Calculated properties

PET-OMat-S (machine-learned potential) predicts that tetragonal BeCu2GeSe4 [I-42m] has an E_f of -0.36 eV/atom. PET-OMAD-S (machine-learned potential) predicts that trigonal ordered Ba0.5Sr0.5AgAs [P-3m1] has an average volume per atom of 25.4 Å³/atom. r²SCAN gives Al3SiCN3 [Pm] an E_f of -1.31 eV/atom. GGA-PBEsol predicts that tetragonal ordered MgSe0.5Te0.5 [I-42d] (biaxial ε_∥ = -0.75%, (100) plane) has an average volume per atom of 29.4 Å³/atom. HSE06+D3 gives monoclinic RhAlBr6 [C2] a calculated band-gap energy of 3.03 eV. r2SCAN+rVV10 predicts that monoclinic AgCoSeS [Cm] has an average volume per atom of 18.3 Å³/atom. HSE gives trigonal SrMgZn2Al2 [P-3m1] a calculated band-gap energy of 0.00 eV. PET-MAD-S 1.6 (machine-learned potential) predicts that pyrite-type SnO2 [Pa-3] (remark: without LO-TO splitting) has a top zone-centre optical mode of 662 cm-1. Experiment gives SnO2 (rutile, P42/mnm) a highest zone-centre phonon of 779.5 cm⁻¹ (powder, 80 K, Raman spectroscopy).